Computed values

formula  symmetry  case  theory  remark  volume per atom [Å^3/atom]  expt.
Mg<sub>5</sub>FeZr<sub>6</sub>  Immm  -  PET-OMat-S (machine-learned potential)  -  21.3  -
ZnMg<sub>5</sub>SSe<sub>5</sub>  R3  -  HSE06  -  25.1  -
C<sub>18</sub>H<sub>12</sub>  C2/c  P = 1.5 GPa  rVV10  -  8.5  C18H12 (C2/c) at ambient pressure: volume 9.49 Å³/atom (125 K, diffraction)
AlCuRu  Imma  -0.5% strain applied along the [001] axis  PET-OMat-S (machine-learned potential)  -  13.1  -
SrNa<sub>4</sub>Te<sub>2</sub>F<sub>2</sub>  P4/mmm  -  r²SCAN+D3(BJ)  -  30.5  -
dinickel boride  I4/mcm  +0.5% strain applied along the [001] axis  r2SCAN  -  8.6  unstrained Ni2B (I4/mcm): volume 8.82 Å³/atom (diffraction)
zirconium pentatelluride  Cmcm  -  rev-vdW-DF2  -  33.6  -
Sn<sub>2</sub>Pd<sub>2</sub>Y  P4/nmm  -  PET-OMat-S (machine-learned potential)  -  22.0  -
Al<sub>3</sub>Np  Pm-3m  -  r2SCAN  not the ground state  19.1  -
Ta4MoFe3  I4/mmm  -  MACE-MPA-0 (machine-learned potential)  -  15.1  -
NiCu<sub>3</sub>V<sub>12</sub>  I4/mmm  -  r2SCAN  -  12.7  -
Pd<sub>3</sub>Pt<sub>2</sub>Si<sub>4</sub>  P3m1  P = 10 GPa  BEEF-vdW  -  15.4  -
Pb<sub>3</sub>Te<sub>4</sub>  C2/m  -  PBEsol  -  34.3  -
LuNbO4  I41/amd  -  r2SCAN  -  14.1  -
PtIrBa<sub>2</sub>O<sub>6</sub>  Fm-3m  -  MACE-MPA-0 (machine-learned potential)  -  14.0  -
CuAg  P4/mmm  -2.25% strain applied along the [110] axis  r2SCAN  -  14.4  -